| compound | space group | case | theory | remark | result | observed |
|---|---|---|---|---|---|---|
| c-Si | - | boron–vacancy defect pair (B_Si–V_Si), at the global minimum of its migration energy profile | DFT-PBEsol | a rival form or path lies close; the same calculation in r2SCAN missed its lab check | lowest principal value of the elastic dipole tensor for q = -1, EF = E_VBM (positive = expansive) -17.7 eV; elastic dipole P_mid (intermediate eigenvalue, positive for outward expansion of the crystal), charge -1, EF = VBM -17.7 eV; largest elastic dipole eigenvalue at charge -1, Fermi energy at the valence-band maximum (positive if the lattice expands) -10.8 eV | - |
| gas-phase dissociative electron attachment e⁻ + Zr(OiPr)4 → Zr(OiPr)3 + OiPr⁻ | - | - | PBE0-D3(BJ)//ωB97X-D3(BJ) | not checked against measurements | thermodynamic energy threshold E_thr at 0 K 3.15 eV | - |
| gas-phase reaction CH3CH2SH + SiH(NH2)3 → H2 + Si(NH2)3(SCH2CH3) | - | second reactant: a molecular model of a hydride on nitride; surface modeled: silicon nitride | ωB97M-V//ωB97X-D3(BJ) | not checked against measurements | enthalpy of activation at 298 K (singlet pathway, from separated reactants) 154.2 kJ/mol | - |
| SnS-structured SnS in the monolayer limit | - | with -1% biaxial strain applied, after relaxing an initially polar structure | r²SCAN+rVV10 | not checked against measurements | length of the armchair lattice vector 4.293 Å; lattice constant along the zigzag direction 3.925 Å; thickness from atomic positions (z_max − z_min) 3.01 Å; polar displacement of the metal atoms along the armchair direction 0.398 Å; in-plane dipole moment per unit area (2D polarization) 334 pC/m; mean effective charge of a metal cation over its polar off-centre shift 4.4 e | - |
| near-interfacial V_O defect with one N atom added, a-Al2O3 on a-InGaZn4O7 | - | distance from interface 1 into the amorphous Al2O3: 0.2 Å | DFT-HSE06 | one site in one model; this method missed its lab check | Fermi-contact term A_iso for N-14, atom of highest spin density, q = 0 22.5 MHz | - |
| B27 TiSi | - | axes b < c < a | DFT-r2SCAN | - | cell length a 6.506 Å; lattice parameter b 3.631 Å; c lattice constant 4.989 Å | a = 6.55, b = 3.64, c = 4.99 Å (published cell of synthetic TiSi, on the paper's own axes) |
| gas-phase reaction NbBr3 → NbBr2 + Br | - | - | r²SCAN+rVV10//PBE0-D3(BJ) | not checked against measurements | ΔrH(298 K) 367.3 kJ/mol | - |
| hydroxylated monoclinic HfO2(-111) surface bearing 2.3 terminal OH/nm² and 2.3 bridging OH/nm², after 0.8 OH/nm² were substituted by Cl | - | cell area 1.31 nm² | HSE06//r²SCAN+rVV10 | - | VBM position of the slab on the absolute vacuum scale -7.35 eV; lowest unoccupied state of the slab, referenced to the vacuum level -1.53 eV | - |
| reaction Rh(C2H4)2(Cp)* → Rh(cyclo[CCHCHCHCH])(C2H4)2* + H* on Rh(111) precovered with 3.8 NH per nm² | - | A = 1.57 nm² | rev-vdW-DF2 | - | C–H distance in the transition state, breaking bond 1.52 Å; rigid-slab imaginary frequency at the first-order saddle point, given as a positive number 671 cm^-1; Bader charge on the adsorbate in the transition state (net) -0.05 e; zero-point energy contribution to the forward activation barrier -0.10 eV | - |
| gas-phase reaction CH3CHCHN(CH3)CH3 → CH3CHCHNCH3 + CH3 | - | - | a collision-limit estimate on ωB97M-V//PBE0-D3(BJ) with Lindemann falloff | not checked against measurements | log10 of the upper limit to the rate constant in s⁻¹ at 300 °C in 100 Pa of N2 -6.3 | - |
| amorphous In-Ga-Zn oxide (In:Ga:Zn = 1:4:1) | - | In atom (neighbours O at 2.03, 2.09, 2.13, 2.19 and 2.30 Å; nearest metal Ga at 2.83 Å; 2.17 Å from the defect) at an O vacancy (charge +2; the missing O was bonded to 1 In and 2 Ga; nearest metals In at 2.2 Å, Ga at 2.7 Å, Ga at 2.8 Å, In at 3.3 Å and Ga at 3.5 Å) | r²SCAN ΔSCF | not checked against measurements; a learned potential made the glass; without the cell's charged background, about 0.2 eV higher per unit of positive charge | EB(In 3d) − ⟨EB(In 3d, defect-free film)⟩ 0.40 eV | - |
| coincidence interface of W(110) with N-terminated TiN(111) | - | coincidence-site match of 14:13 surface cells, θ = 0.8°, TiN strain 0.8%, -2.2% | DFT-r2SCAN | this method missed its lab check; an idealized interface | thermodynamic work of adhesion 4.57 J/m²; work of separation with each face keeping its interfacial atoms 4.90 J/m² | - |
| clean copper (111) surface | - | reaction EtSH → SEt* + H* (dissociative adsorption), surface supercell of 0.88 nm² | r²SCAN+rVV10 | - | R(H-S) in the transition-state geometry, bond broken 1.67 Å; lower bound on ν‡ (imaginary mode, absolute value) 910 cm^-1 | - |
| gas-phase dissociative electron attachment e⁻ + InMeI → InI + CH3⁻ | - | - | B2GP-PLYP-D3(BJ)//ωB97X-D3(BJ) | not checked against measurements | thermodynamic energy threshold E_thr at 0 K 0.60 eV | - |
| wurtzite AlN | P63mc, hexagonal | iron at the aluminum position (Fe_Al), charge state +1, 4 unpaired electrons, free-carrier scattering neglected, defect concentration 1 × 10²⁰ cm⁻³ | PBEsol (partly with r²SCAN force constants) + T-matrix and Boltzmann transport | the same calculation in r2SCAN missed its lab check on dopants that give free carriers; the defect's scattering is probably a little low; leaves out scattering by the defect's spin or reorientation; the force constants are rough; sensitive to a small gap between the defect's levels | average rate of phonon scattering by defects at 2 THz 2.4 ns⁻¹; average rate of phonon scattering by defects at 3 THz 15 ns⁻¹; average rate of phonon scattering by defects at 4 THz 73 ns⁻¹; average rate of phonon scattering by defects at 6 THz 200 ns⁻¹; average rate of phonon scattering by defects at 8 THz 100 ns⁻¹; average rate of phonon scattering by defects at 12 THz 130 ns⁻¹ | - |
| non-crystalline Ta2O5 with 4.7 surface OH groups per square nanometer | - | reaction [C6H6N]* + MoCl5 → Cl* + [C6H6N]MoCl4 at a full inhibitor layer of aniline (bound by aniline + OH* → C6H6N* + H2O; 3.9 per nm²), less one molecule per cell,, supercell area of 1.27 nm² | HSE06-D3(BJ)//r²SCAN+rVV10 | not checked against measurements; in the adsorbed product the ligand only bridges to the surface; one patch of a glass that a learned potential made; the slab has a lower form | reaction energy with the products still adsorbed, referenced to the separated reactants -0.73 eV | - |
| acetylacetone (enol) adsorbed on amorphous SiO2 with 2.1 OSiMe3 and 2.1 OH per nm² | - | coverage 0.69 per nm², reacted: C6H11O2 (with CH3 from the surface, on Si) | HSE06-D3//r²SCAN+rVV10 | not checked against measurements; one small patch, and a learned potential made the glass; the surface is metastable, as it has a lower form; other products may be lower | energy of reactive adsorption from the gas phase, negative for exothermic adsorption -1.12 eV | - |
| ZrSiTe | P4/nmm, tetragonal | DFT-r2SCAN optimised crystal structure | DFT-PBEsol | without dispersion, so weakly bound layers or chains may lie too far apart | mean Fermi velocity vF 6.58 ×10⁵ m/s | - |
| the gas-phase abstraction GaF3 + SiH3 → GaF2 + SiH3F | - | - | CCSD(T)//ωB97X-D3(BJ) | - | ΔrH(298 K) -106.7 kJ/mol | - |
| the reaction cyclo[C(CH(CH2)(CH3))CHCHC(CH3)CHCH]* → cyclo[C(C(CH2)(CH3))CHCHC(CH3)CHCH]* + H* on Ru(10-15) | - | - | RPBE//rev-vdW-DF2 | - | ETS − EIS, with the adsorbed reactant as initial state 0.65 eV | - |
| Al3Sc | Pm-3m, cubic | free-standing (110) slab, 0.43 nm thick,, 3 atomic planes thick, aluminum outermost on each side | DFT-r2SCAN | magnetic here, unlike the bulk, perhaps spuriously; functionals differ widely on its moments | g(EF), electronic density of states per atom at the Fermi level 0.452 states/(eV atom) | - |
| (21-33)-twin boundary in A3-structured Zr | - | - | DFT-PBEsol | the same calculation in r2SCAN missed its lab check; may depend on the cell's size | σGB (grain boundary energy) 0.603 J/m² | - |
| bare C54-phase TiSi2(001) | - | reaction Ru(tmm)(CO)3 → Ru(CO)3* + tmm* (Ru(tmm)(CO)3 = tricarbonyl(trimethylenemethane)ruthenium), supercell area of 1.57 nm² | optB88-vdW//r²SCAN+rVV10 | r2SCAN+rVV10 missed its lab check on barriers; from a constrained structure, not a true saddle; the slab has a lower form | activation energy from the adsorbed state 0.21 eV; apparent barrier (transition state vs. separated reactants) -2.43 eV | - |
| gaseous WHCl2⁺ | - | cation of: dichlorohydridotungsten | ωB97M-V//ωB97X-D3(BJ) | - | ground-state multiplicity 3 | - |
| wz-AlN:Zn,W with 25% Zn and 8.33% W as percentages of all cation sites | - | zero pressure, one Al32Zn12W4N48 SQS | r²SCAN+rVV10 | - | theoretical density 4.779 g/cc | - |
| W5Si3 | I4/mcm, tetragonal | 0.2 at.% Si-rich | PBEsol + transition-state theory with r²SCAN vibrations | the same calculation in r2SCAN missed its lab check on diffusion in compounds; leaves out a mechanism that could be faster; a lower path may exist | Ea(W, ∥ c, 300 °C) for net transport, non-tracer 2.81 eV; base-10 logarithm of the net-transport diffusion coefficient of tungsten along [001], as distinct from its tracer value, in cm²/s at 100 °C -41.2; base-10 logarithm of the net-transport diffusion coefficient of tungsten along [001], as distinct from its tracer value, in cm²/s at 300 °C -27.9; base-10 logarithm of the net-transport diffusion coefficient of tungsten along [001], as distinct from its tracer value, in cm²/s at 400 °C -24.3 | - |
| gas-phase dissociative ionization e⁻ + AsCl2(NEtMe) → AsCl(NEtMe) + Cl⁺ + 2 e⁻ | - | - | CCSD(T)//ωB97X-D3(BJ) | not checked against measurements | thermodynamic energy threshold E_thr at 0 K 16.23 eV | - |
| InGaZnO4 with an amorphous structure | - | O atom (bonded to 1 In, 1 Ga and 1 Zn; 3.20 Å from the defect) at interstitial H (charge -1; as a hydroxyl; nearest metals Zn at 2.4 Å, Ga at 2.4 Å, Zn at 2.7 Å, In at 3.1 Å and In at 3.3 Å) | HSE06 on r²SCAN geometries | such values missed their lab check; a learned potential made the glass; metals trap two of the electrons, and in HSE06 such forms are almost never as stable as charge +1; includes a lasting rearrangement of the glass | nuclear quadrupole coupling constant C_Q of ¹⁷O 4.60 MHz | - |
| SiI3N(CH3)2(a) → N(CH3)2(a) + SiI3(a) at the Si-terminated TaSi2(10-12) surface | - | - | harmonic transition-state theory on RPBE//rev-vdW-DF2 | only an estimate, as no saddle converged; further bonds break past the saddle; the reactant is unbound in this method, so this means little | log10 k_fwd (s⁻¹) at 200 °C 9.8; log10 k_fwd (s⁻¹) at 300 °C 10.2; log10 k_fwd (s⁻¹) at 400 °C 10.5 | - |
| dissociation of aqueous C3H8NO2⁺ into H⁺ and C3H7NO2 | - | ligand, in any protonation state: L-alaninate | r²SCAN-D4/SMD//B3LYP-D4 with 12 explicit outer waters | the method's mean absolute error on like measurements is 2.0 log units | acidity constant pK_a at 25 °C 0.3 | - |
| amorphous Ga-Zn oxide (Ga:Zn = 1:2) | - | O atom (bonded to 4 Zn; 2.80 Å from the defect) at interstitial H (charge +1; as a hydroxyl; nearest metals Zn at 2.5 Å, Zn at 2.5 Å, Zn at 2.5 Å, Zn at 2.9 Å and Ga at 2.9 Å) | DFT-r2SCAN | such values missed their lab check; a learned potential made the glass | nuclear quadrupole coupling constant C_Q of ¹⁷O -2.43 MHz; asymmetry parameter of the nuclear quadrupole interaction 0.59 | - |
| polar orthorhombic (Pca21) Hf0.5Zr0.5O2 | - | biaxially strained (-3%) (001) film, single Hf16Zr16O64 SQS, coherent polarization reversal through the tetragonal structure | r²SCAN+rVV10 | this method missed its lab check; real films switch at far lower fields | intrinsic coercive field for forward switching, from the steepest slope of the energy path 16.7 MV/cm; intrinsic coercive field for backward switching, from the steepest slope of the energy path 16.7 MV/cm | - |